DFT (PBEsol) run on FeSe2 (Pa-3, cubic) finished: shear modulus (Hill average) = 112.9 GPa, Young's modulus (Hill average) = 269.3 GPa, elastic constant C11 = 344.4 GPa, elastic constant C12 = 46.99 GPa, elastic constant C44 = 93.76 GPa, Poisson's ratio (Hill average) = 0.193
DFT (PBEsol) run on Cs2AgAsBr6 (Fm-3m) finished: shear modulus (Hill average) = 12.18 GPa, Young's modulus (Hill average) = 32.16 GPa, elastic constant C11 = 50.63 GPa, elastic constant C12 = 19.31 GPa, elastic constant C44 = 10.29 GPa
DFT (PBEsol) run on ScInN2 (R3m, rhombohedral), -0.8% biaxial strain in the (0001) plane finished: shear modulus (Hill average) = 44.98 GPa, Young's modulus (Hill average) = 122.5 GPa, elastic constant C11 = 236.1 GPa, elastic constant C12 = 120.2 GPa, elastic constant C13 = 95.09 GPa
DFT (PBEsol) run on BaAlGeH (P3m1, trigonal), -2% biaxial strain in the (0001) plane finished: shear modulus (Hill average) = 41.24 GPa, Young's modulus (Hill average) = 100.0 GPa, elastic constant C11 = 143.6 GPa, elastic constant C12 = 40.23 GPa, elastic constant C13 = 29.65 GPa
DFT (PBEsol) run on zircon-type LuVO4 (I4_1/amd, tetragonal) finished: shear modulus (Hill average) = 54.86 GPa, Young's modulus (Hill average) = 146.4 GPa, elastic constant C11 = 268.4 GPa, elastic constant C12 = 56.13 GPa, elastic constant C13 = 92.91 GPa, elastic constant C33 = 317.1 GPa
DFT (PBEsol) run on calcite (CaCO3) finished: shear modulus (Hill average) = 32.59 GPa, Young's modulus (Hill average) = 86.24 GPa, elastic constant C11 = 156.8 GPa, elastic constant C12 = 64.80 GPa, elastic constant C13 = 59.79 GPa, elastic constant C33 = 85.89 GPa [experiment: shear modulus = 30.6 GPa (calcite, isotropic polycrystalline average), Young's modulus = 88.3 GPa (polycrystal, pressed powder compact, 8 um particles, extrapolated to zero porosity, beam bending), C11 = 137.4 GPa (calcite, single crystal, 298 K), C12 = 55.78 GPa (calcite, single crystal, 300 K), C13 = 51.1 GPa (calcite), C33 = 85.57 GPa (calcite, single crystal, 300 K)]
DFT (PBEsol) run on fluorite-type SrCl2 (Fm-3m, cubic) finished: shear modulus (Hill average) = 15.05 GPa, Young's modulus (Hill average) = 39.91 GPa, elastic constant C11 = 73.26 GPa, elastic constant C12 = 20.60 GPa, elastic constant C44 = 10.16 GPa [experiment: shear modulus = 14.34 GPa (fluorite, single crystal, 300 K, isotropic Hill average from single-crystal elastic constants, ultrasonic pulse), C11 = 70.2 GPa (195 K, ultrasonic pulse echo), C12 = 16.4 GPa (195 K, ultrasonic pulse echo), C44 = 9.72 GPa]
PET-OMAD-S (machine-learned potential) run on D022 TiAl3, at 1.5 GPa finished: shear modulus (Hill average) = 86.52 GPa, Young's modulus (Hill average) = 204.6 GPa, elastic constant C11 = 195.6 GPa, elastic constant C12 = 86.12 GPa, elastic constant C13 = 47.74 GPa, elastic constant C33 = 212.5 GPa [experiment: TiAl3 (tI8, I4/mmm) at ambient pressure: shear modulus = 93 GPa (polycrystal, average of single-crystal constants); TiAl3 (tetragonal, I4/mmm) at ambient pressure: C11 = 217.7 GPa (single crystal), C12 = 57.7 GPa (single crystal), C13 = 45.5 GPa (single crystal), C33 = 217.5 GPa (single crystal); TiAl3 (I4/mmm) at ambient pressure: Young's modulus = 215 GPa]
PET-OMat-S (machine-learned potential) run on MgZn2SSe2 (I-4m2, tetragonal) finished: shear modulus (Hill average) = 23.51 GPa, Young's modulus (Hill average) = 61.77 GPa, elastic constant C11 = 94.67 GPa, elastic constant C12 = 25.07 GPa, elastic constant C13 = 45.14 GPa, elastic constant C33 = 77.88 GPa
PET-OMAD-S (machine-learned potential) run on Cd2SSe (P3m1, trigonal) finished: shear modulus (Hill average) = 15.36 GPa, Young's modulus (Hill average) = 42.14 GPa, elastic constant C11 = 75.83 GPa, elastic constant C12 = 47.41 GPa, elastic constant C13 = 40.00 GPa, elastic constant C33 = 87.55 GPa
PET-OMAD-S (machine-learned potential) run on SnGeO4 (I4_1/a, tetragonal) finished: shear modulus (Hill average) = 52.86 GPa, Young's modulus (Hill average) = 145.0 GPa, elastic constant C11 = 365.4 GPa, elastic constant C12 = 166.2 GPa, elastic constant C13 = 122.3 GPa, elastic constant C33 = 216.9 GPa
PET-OMAD-S (machine-learned potential) run on alpha-LiBi finished: shear modulus (Hill average) = 15.05 GPa, Young's modulus (Hill average) = 39.86 GPa, elastic constant C11 = 93.24 GPa, elastic constant C12 = 13.47 GPa, elastic constant C13 = 20.66 GPa, elastic constant C33 = 52.97 GPa